formula & space group & case & theory & remark & computed bandgap energy [eV] & measured \\
\hline
titanium platinum sulfide (TiPt$_{3}$S$_{8}$) & P$\bar{3}$m1, #164 & - & DFT (LDA) & doubtful: the gap is so narrow that the bands may be crossed or inverted & 0.09 & - \\
1T-SnS$_{2}$ & - & +1.6% biaxial strain in the (10-10) plane, other dimensions held & r2SCANh & - & 2.42 & SnS2 (P-3m1): band gap 2.21 eV (single crystal, grown by chemical vapor transport) \\
hafnium zirconium oxide (HfZrO$_{4}$) & Pmn2$_{1}$, #31 & +3% uniaxial strain along [100] & DD-r2SCANH & - & 5.47 & - \\
chalcopyrite AgInTe$_{2}$ & - & at 1 GPa & hybrid DFT (HSE06) & - & 1.04 & AgInTe2 (I-42d) at ambient pressure: band gap 0.96 eV \\
intermetallic HfTi$_{2}$ & P$\bar{6}$2m, #189 & on the lattice of HfZr2 & HISS & - & 0.00 & - \\
strontium calcium oxide (SrCaO$_{2}$) & I4$_{1}$/amd, #141 & +1.5% uniaxial strain along [110] & HSEsol & - & 4.88 & - \\
intermetallic ScZr$_{4}$Al & Cmmm, #65 & - & DFT (r2SCAN) & - & 0.00 & - \\
fergusonite LuTaO$_{4}$ & C2/c, #15 & - & B1WC & - & 5.54 & - \\
indium oxide (In$_{2}$O$_{3}$) & R$\bar{3}$, #148 & - & SCAN+rVV10 & - & 1.68 & In2O3 (cubic, Ia-3): band gap 2.8 eV (direct) \\
MgLaCuZn & F-43m & - & WC & - & 0.00 & - \\
InGa$_{3}$P$_{2}$Sb$_{2}$ & C2, #5 & - & hybrid DFT (HSE06) & - & 1.21 & - \\
sodium hafnium iodide (Na$_{2}$HfI$_{6}$) & R$\bar{3}$, #148 & - & GW (G₀W₀@PBEsol) & - & 3.81 & - \\
In$_{2}$AlAsSb$_{2}$ & I$\bar{4}$m2, #119 & - & rSCAN & - & 0.41 & - \\
AuCNS & Pnnm & - & DFT (r2SCAN) & - & 1.43 & - \\
Hf$_{2}$CO & I4$_{1}$/amd, #141 & - & hybrid DFT (HSE06) & - & 0.00 & - \\
intermetallic TaNi$_{3}$ & Fmmm, #69 & - & HISS & - & 0.00 & - \\